DFT (PBEsol) predicts that delafossite AlCuO2 [R-3m, no. 166] (under uniaxial strain of -1% in the [0001] direction) has a volume per atom of 10 Å3/atom. In experiments on unstrained AlCuO2 (R-3m), the volume is 10.04 Å³/atom (diffraction).
PET-OMat-S (machine-learned potential) gives cubic perovskite FeSrO3 a volume per atom of 12 Å3/atom.